DFT results

Compound & Symmetry & Case & experiment & Functional & Result \\
\hline
palladium & Fm-3m & - & volume 14.71 Å³/atom (diffraction) & r2SCAN & volume 15 Å³ per atom \\
Bi2Te2Se & - & sheet, 2L, parallel, top-layer Te over bottom-layer Bi & - & PBE+D3(BJ) & binding energy of the two layers 0.374 J/m² \\
FePdNi2 & P4/mmm & - & - & MACE-MPA-0 (machine-learned potential) & volume 12 Å³ per atom \\
MoGeSi & Cmcm & - & - & PET-OMat-S (machine-learned potential) & bulk modulus 176 GPa \\